DFT results

With r2SCAN+U, we obtain for a neutral Ga vacancy in brownmillerite-type GaMnCa2O5 (Ima2, #46) (Ga-rich) a formation energy before geometry optimization of 8.78 eV and a total magnetic moment change ΔM of -3 Bohr magnetons. Calculations on a (110)-oriented surface of GaP (outermost layer GaP, subsurface GaP, from the bulk band edges) with DFT (r2SCAN) yield an electron affinity (EA) of 3.66 eV. When the (110) surface of GaP (F-43m) is measured, the electron affinity is 3.74 eV ((110) face, photoemission ionisation energy less the band gap). With r2SCAN with HSE06 band edges, we obtain for Dy on Sc's site in Sc2Se3 (Fddd) (site 16g at 0.12 0.12 0.38, in the growth that favours it most) a formation energy E_f of the defect with charge 0 for a Fermi level at the top of the valence band of 0.16 eV. Calculations on a (110)-oriented surface of tetragonal Zn12Sc (I4/mmm, #139) (outermost layer 2 Zn, subsurface 2 Zn and ScZn2) with DFT (r2SCAN) yield a work function of 4.23 eV.